Computed values

Q: What does r²SCAN give for Nb2FePtSn2 (I-42d) (+3% biaxial strain in the (100) plane, other dimensions held) (remark: without LO-TO splitting)?
A: The highest zone-center phonon frequency is 245 cm-1.

Task: estimate the PBEsol result for the cesium lithium mercury fluoride CsLiHgF₆ (P312, no. 149) (remark: without LO-TO splitting).
Answer: highest zone-center phonon frequency 450 cm-1

Q: What does PBEsol give for ScZrPd₆ intermetallic (P4/mmm, no. 123) (remark: without LO-TO splitting)?
A: The highest zone-center phonon frequency is 213 cm-1.

Q: What does PET-OMat-S (machine-learned potential) give for CuAuIn₄ intermetallic (P4/mmm, no. 123) (remark: without LO-TO splitting)?
A: The highest zone-center phonon frequency is 150 cm-1.

Q: What does HSE06 give for Hf₂MoIn intermetallic (P4/mmm, no. 123) (at 4 gigapascals) (remark: without LO-TO splitting)?
A: The highest zone-center phonon frequency is 213 cm-1.

As measured, unstrained TaS2 (2H, P63/mmc) has a highest zone-centre phonon of 400 cm⁻¹ (Raman spectroscopy).
Q: What does rVV10 give for 3R-tantalum disulfide (R3m, no. 160) (uniaxial ε_[0001] = -3%, ε⊥ = 0) (remark: without LO-TO splitting)?
A: The highest zone-center phonon frequency is 391 cm-1.

Task: estimate the MACE-MPA-0 (machine-learned potential) result for the magnesium yttrium gallium silicide Mg₂Y₆Ga₃Si (I4mm, no. 107) ((001) biaxial strain, ε∥ = -2.4%, ε⊥ = 0) (remark: without LO-TO splitting).
Answer: highest zone-center phonon frequency 227 cm-1

Task: estimate the PET-OMat-S (machine-learned potential) result for GaAl3As2Sb2 (P3m1) (+1.12% shear strain between [0001] and [11-20]) (remark: without LO-TO splitting).
Answer: highest zone-center phonon frequency 353 cm-1

Q: What does r²SCAN give for ZrIn₂Al intermetallic (I-4m2, no. 119) (remark: without LO-TO splitting)?
A: The highest zone-center phonon frequency is 217 cm-1.

Q: What does PBEsol give for the lead osmium fluoride PbOsF₆ (R-3, no. 148) (remark: without LO-TO splitting)?
A: The highest zone-center phonon frequency is 604 cm-1.

In the lab, unstrained BN (hexagonal, AA' stacking, P63/mmc) shows a highest zone-centre phonon of 1367 cm⁻¹ (infrared spectroscopy).
Q: What does LDA give for BN (P-6m2) (+1.5% uniaxial strain along [0001]) (remark: without LO-TO splitting)?
A: The highest zone-center phonon frequency is 1382 cm-1.

Task: estimate the SevenNet-l3i5 (machine-learned potential) result for inverse Heusler Fe₂CoGa (remark: without LO-TO splitting).
Answer: highest zone-center phonon frequency 205 cm-1